DFT results

With r2SCAN meta-GGA, we obtain for Mn2Pt8Si3 [I4/mmm] a computed band gap Eg of 0.0 eV.
With r2SCAN meta-GGA, we obtain for PbPtF6 [R-3] a computed band gap Eg of 2.6 eV.
With HSE06 hybrid DFT, we obtain for Li5CuO3 [Immm] a computed band gap Eg of 4.0 eV.
Calculations on RbAgHg2I6 [P1] with HSE06 hybrid DFT yield a computed band gap Eg of 2.5 eV.
With G0W0 with spin-orbit coupling, we obtain for InGaSeS2 [Cmc21] a computed band gap Eg of 2.6 eV.
With HSE06 hybrid DFT, we obtain for SrZn2Sb2 [Pnma] a computed band gap Eg of 0.6 eV. Experiment gives SrZn2Sb2 (P-3m1) a band gap of 0.27 eV (polycrystal, thermal gap from the Seebeck maximum).
With HSE06 hybrid DFT, we obtain for Ta2MoO8 [Cm] a computed band gap Eg of 2.5 eV.
With r2SCAN meta-GGA, we obtain for NiTcO2(OH)2 [Fdd2] a computed band gap Eg of 1.6 eV.
Calculations on Mg3O(CO3)2 [P-62m] with HSEsol yield a computed band gap Eg of 3.6 eV.
With HSE06 hybrid DFT, we obtain for Ba2ScNbO6 [R-3m] a computed band gap Eg of 3.8 eV.
Calculations on TlMnO(OH)3 [P-1] with r2SCAN+U+rVV10 yield a computed band gap Eg of 2.2 eV.
Calculations on CaB2S4 [I-4] with HSE06 hybrid DFT yield a computed band gap Eg of 4.4 eV.
With HSE06 hybrid DFT, we obtain for spinel ZnCo2O4 a computed band gap Eg of 4.0 eV. Experimentally, ZnCo2O4 (Fd-3m) has a band gap of 1.3 eV (film, x-ray photoemission and absorption with optical spectroscopy).
With r2SCAN+U+rVV10, we obtain for NaV2F7 [Imma] a computed band gap Eg of 1.0 eV.
Calculations on LiLuO2 [Pnma] with r2SCAN meta-GGA yield a computed band gap Eg of 4.9 eV.
Calculations on ellisite (Tl3AsS3) [R3m] with an optimally tuned hybrid with spin-orbit coupling yield a computed band gap Eg of 1.8 eV.
With r2SCANh, we obtain for KTi2(BO3)3 [P63/m] a computed band gap Eg of 4.5 eV.
With r2SCAN+U, we obtain for Zn2FeTaO6 [R3] a computed band gap Eg of 2.7 eV.
With HSE06 hybrid DFT, we obtain for BaSrSbCl [Pnma] a computed band gap Eg of 1.1 eV.
Calculations on SrSnN2 [R-3m] with HSE06 hybrid DFT yield a computed band gap Eg of 2.3 eV.
Calculations on BaInS2Cl [Pmc21] with r2SCAN+rVV10 yield a computed band gap Eg of 2.3 eV.
Calculations on CsInS2 [R-3m] with HSE06 hybrid DFT yield a computed band gap Eg of 2.9 eV.
With HSE06 hybrid DFT, we obtain for Ag2PbHg2O4 [P4/nbm] a computed band gap Eg of 1.5 eV.
With r2SCAN meta-GGA, we obtain for Zr8TiO [C2/m] a computed band gap Eg of 0.0 eV.
With r2SCAN+U, we obtain for MgNiO(SO4) [C2/c] a computed band gap Eg of 3.3 eV.
With HSE06 hybrid DFT, we obtain for GdAlO3 [R-3c] a computed band gap Eg of 6.6 eV. Experiment gives GdAlO3 (Pnma) an optical gap of 7.08 eV (host exciton energy).
With HSE06 hybrid DFT, we obtain for BaCd2O3 [Pmmn] a computed band gap Eg of 1.7 eV.
Calculations on Li2CuCl4 [C2/m] with HSE06 hybrid DFT yield a computed band gap Eg of 3.0 eV.
Calculations on Cs3Cu8Se8 [Cm] (spin-paired calculation) with r2SCAN+rVV10 yield a computed band gap Eg of 0.0 eV.
Calculations on Cs2TlBF6 [Fm-3m] with HSE06 hybrid DFT yield a computed band gap Eg of 6.5 eV.
With HSE06 hybrid DFT, we obtain for Pb2LuSbO6 [Fm-3m] a computed band gap Eg of 3.7 eV.
Calculations on NaCu2VSe4 [P1] (start: r²SCAN) with GW (G0W0@r2SCAN) yield a computed band gap Eg of 1.6 eV.